Compound, Symmetry, Case, Theory, Remark, Result, experiment
LaAu, Pnma, -, vdW-DF-cx, -, a-axis lattice constant 7.469 Å; b-axis lattice constant 4.821 Å; c 5.899 Å, "a = 7.605 Å (single crystal, 295 K, single-crystal X-ray diffraction, on the paper's own axes)"
strontium dihydroxide, "Pnma, No. 62", -, hybrid DFT (HSE06), -, theoretical electronic band gap 5.83 eV, -
La4Cu6MnS10, "P-1, No. 2", -, PBE+U, in its own antiferromagnetic order, net magnetic moment μ 0.00 μ_B/atom, -
scheelite-type europium(II) tungstate, -, -, revPBE, -, theoretical Eg^dir 0.26 eV, -
MgO, Fm-3m, -, "PET-MAD, harmonic, on a structure that the potential relaxed and DFT didn't", without LO-TO splitting, highest phonon wavenumber at q = 0 (without LO–TO splitting) 404 1/cm, "highest zone-centre phonon = 396 cm⁻¹ (rocksalt, single crystal, 300 K, infrared spectroscopic ellipsometry)"
Ga2SnGeS6, "Fdd2, No. 43", -, HSE06+D3, D3 may have made this false; it relaxed far from the starting structure, formation energy -0.59 eV per atom, -
Cs2ZnGe3S8, "P21/c, No. 14", -, PBE0, it relaxed far from the starting structure, formation energy -0.84 eV per atom, -
Cr2N, P-31m, -, r2SCAN+D4, -, V/N 10.2 Å^3/atom, volume = 9.97 Å³/atom (diffraction)
InPS4, "I-4, No. 82", r2SCAN-optimized structure, QSGW, -, theoretical Eg^dir 4.73 eV, band gap = 3.44 eV
B2 ScAg, -, -, r2SCAN+D3, -, V/N 19.5 Å^3/atom, volume = 19.86 Å³/atom (diffraction)
vanadium oxymonochloride, "Pmmn, No. 59", -, BEEF-vdW, -, spin contribution to the V magnetic moment 1.55 μ_B, "ordered moment = 1.3 μB (for V, 2 K, neutron powder diffraction)"
MnP-type PtGe, Pnma, -, revPBE, -, formation energy -0.46 eV per atom, formation enthalpy = -90.79 kJ/mol (direct synthesis calorimetry)